crystal & space group & functional & volume [Å³ per atom] & observed \\
\hline
CrKO$_2$ & R$\bar{3}$m & r2SCAN+rVV10 & 11.8 & volume 11.97 Å³/atom (diffraction) \\
Ce$_2$SeF$_4$ & R$\bar{3}$m & r2SCAN & 16.4 & - \\
TeClF$_5$ & Pmn2$_1$ & r2SCAN+D4 & 18.4 & - \\
GaNaH$_8$ & C222$_1$ & r2SCAN & 14.1 & - \\